Simulation summary

When rhombohedral HfO₆Pb₂Sn (space group R3, No. 146) is calculated with LAK, the conduction-band effective mass is 0.85 mₑ.
We ran r2SCAN on tetragonal AlCr₂Mn₃ (space group P4/mmm, No. 123) (+3% biaxial strain in the (001) plane, other dimensions held) (remark: without LO-TO splitting) and found that its highest phonon wavenumber at q = 0 (without LO–TO splitting) is 370 1/cm.
When orthorhombic AgIrMo₅Ti (space group Pmm2, No. 25) is calculated with PET-MAD-S 1.6 (machine-learned potential), the volume per atom is 15.6 Å³ per atom.
When hexagonal indium oxide (space group P6₃/mmc, No. 194) is calculated with r2SCAN+SOC, the theoretical bandgap energy is 1.26 eV. In the lab, In2O3 (Ia-3) shows an optical gap of 3.7 eV.
We ran PBEsol on Y4C2SbAs (space group P-6m2) and found that its electronic DOS in a window of about ±0.2 eV centered on the Fermi energy is 0.312 states/eV per atom, its Hill shear modulus is 48.10 GPa, its Young's modulus (Voigt–Reuss–Hill average) is 123.4 GPa, its elastic constant C11 is 142.3 GPa, its elastic constant C12 is 71.44 GPa and its elastic constant C13 is 60.67 GPa.
We ran LDA on Ba4SSe3 (space group P4/mmm) and found that its theoretical bandgap energy is 1.70 eV.
We ran HSE06 on tetragonal ordered InP₀.₂₅As₀.₇₅ (space group P4̄m2, No. 115) and found that its theoretical E_g^dir is 0.625 eV.
We ran PBEsol on Ba2CaPbSe4 (space group P2/m) (on the lattice of Ba2CaPbTe4) (remark: without LO-TO splitting) and found that its highest phonon wavenumber at q = 0 (without LO–TO splitting) is 141 1/cm.
When wurtzite-derived Mg₂N₃P (+2% biaxial strain in the (100) plane, other dimensions held) is calculated with HSE06, the theoretical E_g^dir is 5.646 eV.
When orthorhombic CoCuPt₈ (space group Cmmm, No. 65) is calculated with LDA, the electronic DOS in a window of about ±0.4 eV centered on the Fermi energy is 1.462 states/eV per atom, the spin polarization near the Fermi level is -14.81 % and the max. atomic spin moment m_s is 1.772 Bohr magnetons.
We ran PET-MAD-S 1.6 (machine-learned potential) on monoclinic Al₃InP₂Sb₂ (space group Cm, No. 8) and found that its formation enthalpy is -0.36 eV/atom.
We ran LDA on rhombohedral Co₃PtSc₂ (space group R3̄m, No. 166) (remark: doubtful: it includes the strain energy of another functional's geometry) and found that its formation enthalpy is -0.56 eV/atom.
When orthorhombic Ge₆SSe₃Te₂ (space group Pmm2, No. 25) is calculated with PBEsol, the wavenumber of the lowest-lying optical phonon at the Brillouin zone centre (negative if imaginary) is -101.8 1/cm.
We ran PBEsol+D3(BJ) on chalcopyrite ZnGeAs2 (space group I-42d) (-1% uniaxial strain along [100]) and found that its volume per atom is 21.7 Å³ per atom. As measured, unstrained ZnGeAs2 (I-42d) has a volume of 22.40 Å³/atom (diffraction).
When monoclinic Bi₂Ni (space group C2/m, No. 12) is calculated with HSEsol, the electronic DOS in a window of about ±0.2 eV centered on the Fermi energy is 0.359 states/eV per atom.
When tetragonal AlGaIn₂P₄ (space group P4̄m2, No. 115) is calculated with PET-OMat-S+D3(BJ) (machine-learned potential), the wavenumber of the lowest-lying optical phonon at the Brillouin zone centre (negative if imaginary) is 58.88 1/cm, the mean phonon thermal conductivity κ_ph at a temperature of 300 K is 35.14 W/mK, the lattice contribution to the thermal conductivity normal to the c axis at 300 K is 38.86 W/mK, the c-axis phonon thermal conductivity κ_ph at T = 300 K is 27.70 W/mK and the directionally averaged lattice thermal conductivity at 300 K without isotope scattering is 35.51 W/mK.
When monoclinic AsMg₂P₃Si₂ (space group C2, No. 5) is calculated with r2SCAN (remark: without LO-TO splitting), the highest phonon wavenumber at q = 0 (without LO–TO splitting) is 475 1/cm.
When rhombohedral Si₃Te₄ (space group R3̄m, No. 166) is calculated with HSE06, the theoretical bandgap energy is 0.00 eV.
We ran r2SCAN on tetragonal BiF₄K (space group I4₁/amd, No. 141) and found that its theoretical E_g^dir is 5.318 eV.
We ran r2SCAN0 on zircon-type scandium vanadate (space group I4₁/amd, No. 141) and found that its theoretical bandgap energy is 5.29 eV. In experiments on it, the optical gap is 3.49 eV (77 K, lowest band of the luminescence excitation spectrum).
We ran WC on trigonal Ba₂Cl₂Te (space group P3̄m1, No. 164) and found that its conduction-band effective mass is 0.57 mₑ.
When SnPbGeSi (space group I212121) is calculated with r2SCAN, the mass per unit volume is 6.106 g/cc, the avg. NN distance r_NN is 2.566 angstrom, the lattice constant a is 6.163 angstrom, the unit-cell parameter b is 6.167 angstrom, the c-axis length is 12.21 angstrom and the mean interatomic distance between tin and its 4 nearest neighbouring atoms is 2.732 angstrom.
We ran PBEsol on tetragonal AgS₂Sc (space group P4̄2₁m, No. 113) (remark: doubtful) and found that its ε_s is 27.9.
We ran EAM (force field) on tetragonal CuMoTi₂ (space group P4/mmm, No. 123) (remark: doubtful: it relaxed to a cell whose proportions differ from the given one's by over 8%) and found that its bulk elastic modulus is 134 GPa.